DFT results

- Cu2SiTe3 (space group Cm): PBEsol volume 26 Å³/atom
- Ni3N (space group P6322), -0.5% uniaxial strain along [1-100]: HSE06 volume 10 Å³/atom
- TiVS2Se2 (space group P-3m1): r²SCAN+rVV10 volume 20 Å³/atom
- Bi2TeO6 (space group Aea2), -1.5% biaxial strain in the (001) plane: SevenNet-l3i5 (machine-learned potential) volume 14 Å³/atom
- Sc2AuIn (space group P4/mmm): PBEsol volume 20 Å³/atom
- CaRuC (space group P4/nmm), under an applied pressure of 3 GPa: r2SCAN volume 18 Å³/atom
- SbScO3 (space group R3m): PBEsol volume 15 Å³/atom
- hcp gallium: r2SCAN volume 18 Å³/atom; vs observed: Ga (Cmcm): volume = 18.68 Å³/atom (257 K, diffraction)
- C5H10N10O2 (space group P-1), under an applied pressure of 1 GPa: r²SCAN+D3(BJ) volume 9 Å³/atom; vs observed: C5H10N10O2 (P-1) at ambient pressure: volume = 10.41 Å³/atom (100 K, diffraction)
- TiNb2Ru4Al (space group R-3m), +2% equibiaxial strain in (0001): HSE06 volume 15 Å³/atom
- NbSe2 (space group I41/a): vdW-DF3-opt2 volume 23 Å³/atom; vs observed: NbSe2 (P-6m2): volume = 21.56 Å³/atom (diffraction)
- Nb2AuAl3 (space group R-3m): N12 volume 16 Å³/atom
- PuPt2Si2 (space group P4/nmm), +0.5% equibiaxial strain in (001): PBEsol (remark: not the ground state) volume 17 Å³/atom
- In4Sn4Bi3Sb (space group P-43m), under an applied pressure of 1.5 GPa: r2SCAN volume 32 Å³/atom
- Rb3Cs3Cd6AsP5 (space group P31m), -1.5% uniaxial strain along [1-100]: PET-OMAD-S (machine-learned potential) volume 31 Å³/atom
- MgHgGe2P4 (space group I-4): PBEsol+D3 volume 22 Å³/atom
- AlSiO3 (space group P-31m), +1.5% equibiaxial strain in (0001): PBEsol volume 11 Å³/atom
- MgAl2O4 (space group R3m), -1.2% uniaxial strain along [11-20]: r2SCAN volume 9 Å³/atom; vs observed: unstrained MgAl2O4 (Fd-3m): volume = 9.45 Å³/atom (diffraction)
- C2H7N3O2 (space group P-1), +1.2% equibiaxial strain in (010): HSE06+D3 volume 8 Å³/atom; vs observed: unstrained C2H7N3O2 (P-1): volume = 7.98 Å³/atom (293 K, diffraction)
- Ti4ZrC4 (space group I4/m): PET-MAD-S 1.6 (machine-learned potential) volume 12 Å³/atom
- UFe2P2 (space group P4/nmm): PBEsol volume 13 Å³/atom
- Hf8Pt (space group I4/mmm): PBEsol volume 20 Å³/atom
- Y2Ag2ZrTiS8 (space group C2/m): HSE06 volume 23 Å³/atom
- Sn4Si2TeSe (space group P-6m2): HSE12 volume 25 Å³/atom
- NbWPt2Te8 (space group Pmm2): rev-vdW-DF2 volume 26 Å³/atom
- Li2MgNi3H9 (space group P-3m1), +3% equibiaxial strain in (0001): PBEsol volume 7 Å³/atom
- In4GaBN6 (space group P3): r2SCAN volume 13 Å³/atom
- LiLuPdGe (space group F-43m): r2SCAN volume 16 Å³/atom
- CaCd2SSe2 (space group Imm2): HSE06 volume 30 Å³/atom
- Sc2TiZnN (space group P4/mmm), -3% [001] uniaxial strain: PET-OMat-S (machine-learned potential) volume 16 Å³/atom
- Mg2ScPd9 (space group R-3m), under an applied pressure of 12 GPa: PBEsol volume 15 Å³/atom
- Mg2ZnBN3 (space group P6_3/mmc): PET-OMat-S (machine-learned potential) volume 12 Å³/atom